Simulation summary

Crystal	Symmetry	Case	measured	Functional	Remark	Result
MoTlF6	R-3	-	a = 7.631 Å (powder XRD)	GGA-PBEsol	-	lattice constant a 6.141 Å; density 3.842 g/cm³; average nearest-neighbor distance ⟨dNN⟩ 1.999 Å
LuTaSe4	P2/c	at 2 GPa	-	MS1	-	calculated band gap 0.65 eV
Al2GaS3	C2/m	-	-	rev-vdW-DF2	-	mean atomic volume 22.0 Å³/atom
Ga2NbHf2	P4/mbm	-	-	HSEsol	-	DOS within ~0.2 eV of EF 0.638 states/eV per atom
SNF	P-42_1c	at 1 GPa	-	rev-vdW-DF2	doubtful: two programs disagree under rev-vdW-DF2	mean atomic volume 13.7 Å³/atom
ZrTa2Mo2C5	C2/m	+2% biaxial strain in the (100) plane	-	r²SCAN	-	lattice constant a 10.46 Å; b 3.220 Å; c 8.016 Å; density 10.04 g/cm³; average nearest-neighbor distance ⟨dNN⟩ 2.158 Å; distance from zirconium to the closest atom in its first coordination shell 2.287 Å
Pd6MnSc	P4/mmm	-	-	GGA-PBEsol	without LO-TO splitting	maximum zone-center phonon frequency (no LO-TO splitting) 223 cm-1
W9V2Nb	Immm	-	-	HSE	-	calculated band gap 0.00 eV
PbSn8	I4/mmm	-	-	GGA-PBEsol	-	enthalpy of formation 0.00 eV atom⁻¹
Ru2RhNiMg4Sb4	I222	-	-	HISS	-	calculated band gap 0.00 eV
YCuO3	Pm-3m	on the lattice of LaCuO3	-	PBEsol+DMFT	-	maximum long-time d-shell magnetic moment in the paramagnetic phase 0.100 μ_B; maximum equal-time d-shell moment 0.947 μ_B; quasiparticle mass enhancement 1/Z 1.306
PtIr2	P-3m1	-	-	rMS-RPBEl	-	DOS within ~0.2 eV of EF 1.092 states/eV per atom; average band velocity magnitude at EF 4.995 10⁵ m/s
AlCu5	P2/m	-	-	EAM (force field)	doubtful: it relaxed to a cell whose proportions differ from the given one's by over 8%	mean atomic volume 12.6 Å³/atom
WGeO4	P4/mmm	at 3 GPa	-	r²SCAN	-	DOS within ~0.2 eV of EF 0.541 states/eV per atom
BiMnLiO	Pmma	-	-	r²SCAN	-	magnetic moment 0.00 μB per atom
In5MnLa	P4/mmm	(100) in-plane biaxial strain of +1%	-	GGA-PBEsol	-	mean atomic volume 24.0 Å³/atom